Computed values

At the BLYP level, La2AgCuSe4 (Pma2) shows a hole effective mass (harmonic mean over directions) of 0.809 mₑ.
According to HSE06@PBE, Ga₂AlAs₂Sb(100) (No. 31) (t_film = 4.1 Å) has an ionization energy of 5.56 eV.
According to r2SCAN+rVV10, Cu₄MnCdSn₂S₈ (No. 38) has a heat of formation of -0.62 eV atom⁻¹.
At the HSE06@PBE level, zinc-blende magnesium telluride shows a calculated VBM–CBM gap of 3.09 eV. In experiments on MgTe (F-43m), the band gap is 3.5 eV (quoted in the Experimental column of Table 1).
According to WC, CaAl₂Ga₂O₇ (No. 2) (remark: doubtful: it includes the strain energy of another functional's geometry) has a ΔE_mix vs. C2/c CaGa₄O₇ and C2/c CaAl₄O₇ of 3.488 meV atom⁻¹.
At the DFT-PBE level, B2 TiOs(110) (No. 221) (t_film = 6.5 Å) (remark: doubtful: it includes the strain energy of another functional's geometry) shows an E_surf of 2.90 J m⁻².
According to DFT-PBE, a neutral Te vacancy (next to 2 Al, 1 Ga and 1 In) in AlIn3Ga2Te4S4 (Pm) (28-atom cell) (remark: doubtful: the average over energy may be far from the value at the Fermi level itself, and can even change the other way) has a density of electronic states g(E) within roughly 0.4 eV on either side of the Fermi level of 0.112 states/eV per atom.
According to PBE+D3(BJ), InGaS2 (P-6m2) has a calculated widest DOS gap near the Fermi level E_F of 1.051 eV and a calculated ε(lowest unoccupied) − ε(highest occupied) of 1.051 eV.
At the PBE+D3(BJ) level, a neutral vacant Al site (VAl) in aluminum nitride (36-atom supercell, N-rich conditions) (remark: doubtful: it includes the strain energy of another functional's geometry) shows a ΔE_f of 6.71 eV.
At the DFT-PBEsol level, RhAlO₃ (No. 194) shows a unit-cell edge length a of 3.121 Å and a cell parameter along the c axis of 11.71 Å.
At the r2SCAN+D3(BJ) level, a neutral vacant S site (VS) (site 2 of 5) in ordered W₀.₂₅Mo₀.₇₅S₁.₂₅Se₀.₇₅ (No. 8) (calculated in a cell of 24 atoms) shows a calculated widest DOS gap near the Fermi level E_F of 0.234 eV and a calculated ε(lowest unoccupied) − ε(highest occupied) of 0.234 eV.
At the PET-OMat-S (machine-learned potential) level, Cs₂LiSbI₄Br₂ (No. 6) shows a V/N of 45.4 A^3/atom.
According to DFT-r2SCAN, tetragonal barium peroxide(001) (t_film = 3.4 Å) has an ionization energy of 4.45 eV.
According to MS2, GeBiSbTe4 (R3m) has an average electron effective mass of 0.10 mₑ.
According to DFT-PBE, MnP-type chromium phosphide(100) (t_film = 5.3 Å) (remark: doubtful) has a work function Φ of 4.97 eV.
According to HSE06@PBE, ordered Ga₀.₂Al₀.₈P₀.₈As₀.₂(010) (No. 8) (t_film = 5.9 Å) has a calculated VBM–CBM gap of 1.15 eV.
According to SevenNet-0 (machine-learned potential), a neutral vacant Zr site (VZr) in ordered Zr₀.₅Hf₀.₅O₂ (No. 115) ((001) biaxial strain ε = +1%, 24-atom cell, relative to the pure elements) has a ΔE_f of 15.32 eV.
At the DFT-r2SCAN level, a neutral V vacancy in AlB2-type VB2 (P6/mmm) (24-atom cell, B-rich) shows a ΔE_f of 0.23 eV.
At the DFT-HSE06 level, PtSnS (P213) shows a calculated VBM–CBM gap of 1.22 eV.
According to HSE06@PBE, a (110)-oriented film of aluminum arsenide (~12 Å thick, outermost As replaced by Sb) has an ionization energy of 5.11 eV.
At the DFT-PBEsol level, CoIr₂Si₆ (No. 71) shows a density of electronic states g(E) within roughly 0.4 eV on either side of the Fermi level of 0.369 states/eV per atom.
At the DFT-PBEsol level, TiWO₄(001) (No. 113) (t_film = 11.6 Å) (remark: doubtful: it includes the strain energy of another functional's geometry) shows an E_surf of 1.67 J m⁻².
According to DFT-PBE, Au₃Bi(100) (No. 59) (t_film = 9.1 Å) has a calculated VBM–CBM gap of 0.00 eV.
According to DFT-PBE, ordered Sc₀.₅In₀.₂₅Ga₀.₂₅N (No. 139) has a Voigt–Reuss–Hill shear modulus of 119.2 GPa, an E_VRH of 294.3 GPa and a ΔE_mix vs. P4/mmm ScInN₂ and P4/mmm ScGaN₂ of 2.433 meV atom⁻¹.